DFT results

| formula | space group | system | functional | cell volume per atom [Å³/atom] | experimental value |
|---|---|---|---|---|---|
| Pb2HfTiO6 | P4/mmm | - | LAK | 13.4 | - |
| PbSrBr4 | #129 | - | rev-vdW-DF2 | 31.8 | - |
| ordered AlP0.75As0.25 | #121 | biaxially strained by -0.5% in the (001) plane | rSCAN | 20.9 | - |
| rhombohedral Bi | #166 | at 3 GPa | SevenNet-l3i5 (machine-learned potential) | 34.4 | Bi (R-3m) at ambient pressure: volume 35.38 Å³/atom (diffraction) |